## cubic V4GaS8 (space group F-43m), -0.75% biaxial strain in the (001) plane
DFT (PBEsol) results
atomic volume: 16.4 Å³ per atom
experimental value: unstrained V4GaS8 (F-43m): volume = 17.34 Å³/atom (diffraction)

## Sr2LaTaO6 (space group R-3)
BLYP results
atomic volume: 16.0 Å³ per atom